Computed values

Compound & Space group & System & Functional & Remark & Highest-frequency Γ mode without LO–TO splitting [cm⁻¹] & measured \\
\hline
Na2AgRhCl6 & R3 & - & GGA-PBEsol & without LO-TO splitting & 323 & - \\
FrAgCu2Se2 & C2/m & +2% biaxial strain in the (010) plane, other dimensions held & r2SCAN meta-GGA & without LO-TO splitting & 323 & - \\
ZrMnCoGe & F-43m & +3% biaxial strain in the (001) plane, other dimensions held & r2SCAN meta-GGA & without LO-TO splitting & 245 & - \\
rhombohedral Be$_3$CdSeTe$_3$ & R3m, no. 160 & - & r2SCAN meta-GGA & without LO-TO splitting & 532 & - \\
monoclinic K$_2$Te$_5$ & C2/m, no. 12 & - & GGA-PBEsol & without LO-TO splitting & 144 & - \\
Au3Ag2 & C2/m & +2.4% biaxial strain in the (001) plane, other dimensions held & r2SCAN meta-GGA & without LO-TO splitting & 126 & - \\
tetragonal As$_2$Ru$_2$Sr & I4/mmm, no. 139 & - & PET-OMat-S (machine-learned potential) & without LO-TO splitting & 264 & - \\
tetragonal AgAuPt$_2$Zr$_8$ & I4/mmm, no. 139 & -2.4% biaxial strain parallel to (100), zero out-of-plane strain & EAM (force field) & without LO-TO splitting & 207 & - \\
TaPt & Cmcm & +3% biaxial strain in the (010) plane, other dimensions held & r2SCAN meta-GGA & without LO-TO splitting & 157 & - \\
trigonal BaO$_8$Sb$_2$Zr & P-3m1, no. 164 & - & r²SCAN+D3(BJ)-ATM & without LO-TO splitting & 930 & - \\
trigonal AsGaInSb & P3m1, no. 156 & - & r2SCAN meta-GGA & without LO-TO splitting & 254 & - \\
tetragonal VO (vanadium monoxide) & P4/nmm, no. 129 & shear strain of +1.5% between the [100] and [001] directions & MACE-MPA-0 (machine-learned potential) & doubtful: it relaxed to a cell whose proportions differ from the given one's by over 8%; without LO-TO splitting & 298 & - \\
trigonal AsB$_6$P$_2$Sb$_3$ & P3m1, no. 156 & - & optPBE-vdW & without LO-TO splitting & 728 & - \\
tetragonal GaHfRu$_2$ & P4/mmm, no. 123 & - & PET-OMat-S (machine-learned potential) & without LO-TO splitting & 222 & - \\
wurtzite GeSi & P6$_3$mc, no. 186 & shear strain of +3.6% between the [11-20] and [0001] directions & GFN1-xTB (tight binding) & without LO-TO splitting & 334 & Si0.5Ge0.5 (diamond-type random alloy, Fd-3m): highest zone-centre phonon = 490 cm⁻¹ (film, 300 K, Raman scattering) \\
trigonal AgI (silver iodide) & P-3m1, no. 164 & - & r²SCAN+D3(BJ) & without LO-TO splitting & 122 & AgI (P63mc): highest zone-centre phonon = 112 cm⁻¹ (nanostructure, Raman scattering) \\
WC-type molybdenum mononitride & - & - & PET-OMAD-S (machine-learned potential) & without LO-TO splitting & 484 & - \\
orthorhombic Al$_2$Ga$_2$N$_3$P & Cmm2, no. 35 & (001)-plane biaxial strain: +0.5% & r2SCAN meta-GGA & without LO-TO splitting & 609 & - \\
wolframite-type gallium niobate & - & - & r2SCAN meta-GGA & without LO-TO splitting & 827 & - \\
CsRb5Au2Br4 & C2/m & - & GGA-PBEsol & without LO-TO splitting & 88 & - \\
monoclinic BaMo$_2$O$_8$Sr & Pm, no. 6 & - & HSE06 hybrid DFT & without LO-TO splitting & 957 & BaMo2O8Sr (alloy, I41/a): highest zone-centre phonon = 892 cm⁻¹ (FT-Raman) \\
tetragonal BCaKN$_2$ & I-4m2, no. 119 & - & GGA-PBEsol & without LO-TO splitting & 1650 & - \\
HgZnS2 & Pna21 & -1% biaxial strain in the (001) plane & r2SCAN meta-GGA & without LO-TO splitting & 328 & - \\
LaY2ZrO & P4/mmm & - & SevenNet-0 (machine-learned potential) & doubtful: it relaxed to a cell whose proportions differ from the given one's by over 8%; without LO-TO splitting & 162 & - \\